BeGaAl2GeN5 [Cmc21], B on Ge's site by the study of a defect (r²SCAN, against HSE06's band edges, with one trapped carrier's self-interaction removed) → defect formation energy at mid-gap under the most favorable growth conditions 1.80 eV
Os5As4S6 [P21/c] by r2SCAN meta-GGA → enthalpy of formation -0.40 eV atom⁻¹
rhombohedral Ba3Tb4O9 [R32] by r2SCAN meta-GGA → cell volume per atom 17.3 Å³ per atom
tetragonal Fe5Ga2Al (100) surface [I4/mmm] by BEEF-vdW, on RPBE's structures → ΔE_COOH* (BEEF-vdW) -0.93 eV, BEEF-vdW adsorption energy of COOH relative to that of HCOO 0.47 eV, ΔE_HCOO* (BEEF-vdW) -1.39 eV
tetragonal nickel(II) nitrate [I41/a] by r²SCAN+U+rVV10 → theoretical density 2.61 g cm⁻³, formation energy ΔEcp relative to the most competing phases 66 meV/atom
monoclinic MnCoC (31-1) surface [P21/c] by r2SCAN meta-GGA → E_surf 1.98 J m⁻²
triclinic Ba4AlSe5 [P-1] by r²SCAN+rVV10 → theoretical density 4.62 g cm⁻³, energy of cohesion 4.62 eV atom⁻¹
orthorhombic PrRu2Si2 (110) surface [Fddd] by r2SCAN meta-GGA → electron work function 4.08 eV
rhombohedral NiGe(OH)6 [R-3], neutral V_O by r²SCAN+U → total magnetic moment change ΔM upon vacancy formation 0.00 Bohr magnetons
monoclinic KNa2SbO4 [P2/c] by DFT (PBEsol) → cell volume per atom 13.4 Å³ per atom
monoclinic Sc2ZrO5 (10-1) surface [C2/c], against: GaAs by band alignment (HSE06, as a correction to r²SCAN) (remark: about 0.6 eV more on a face of like energy) → HSE06 hole injection barrier from GaAs 2.68 eV
Cs16W7O29 [Pm] by r2SCAN meta-GGA → net spin moment 0.00 Bohr magnetons per atom
rhombohedral GdCu5In (01-12) surface [R-3m] by r2SCAN meta-GGA → E_surf 1.46 J m⁻²
triclinic Ca4Ni3O8(O2)2 [P-1] by r²SCAN+U+rVV10 → rigidity modulus 46 GPa, elastic modulus (E) 121 GPa
monoclinic Tl2Ba5Mn5(SO4)12 [P2] by r²SCAN+U → theoretical density 4.04 g cm⁻³, formation energy ΔEcp relative to the most competing phases 27 meV/atom
weberite-type La3TaO7 by r2SCAN meta-GGA → bulk modulus K 131 GPa
triclinic Hg6Cd11SnSe6S12 (011) surface [P1] by r²SCAN+rVV10 → E_surf 0.35 J m⁻²
monoclinic In15CmTe8Se16 [Cm] by r²SCAN+rVV10 → cell volume per atom 34.2 Å³ per atom
rhombohedral Na2Sr3NdCuZn4Si5 [R3m] by r²SCAN+rVV10 → theoretical density 4.30 g cm⁻³, formation energy ΔEcp relative to the most competing phases 51 meV/atom, density of states at the Fermi level 0.24 per eV per atom
monoclinic Sn2OF2 [C2/m] by r²SCAN+rVV10 → cell volume per atom 18.0 Å³ per atom; vs experimental value: volume = 18.87 Å³/atom (diffraction)
CaBiO2Cl [P21/m], (100) surface by r²SCAN+rVV10 → ionisation energy 6.37 eV
tetragonal Sr10GaGe5 (103) surface [I422] by r2SCAN meta-GGA → E_surf 0.66 J m⁻²
K2TiO2(O2) [Pbcn] by derived from HSE06, and from the study of self-trapping (r²SCAN, with the carrier's self-interaction removed), with any spin-orbit correction → calculated energy gap, corrected for any spin-orbit coupling, minus the depth of the self-trapped hole (STH) state measured from the VBM 2.08 eV
rhombohedral ScZrTaAl3 [R3m] by a learned potential, on a structure that the potential relaxed and DFT didn't → volume of the MLFF-optimized structure without DFT optimization 18.58 Å³ per atom, energy of formation ΔEf from a machine-learned interatomic potential at the geometry optimized with that potential rather than DFT -0.417 eV atom⁻¹, MLIP energy above competing phases (MLIP-relaxed structure, no DFT relaxation) 35 meV/atom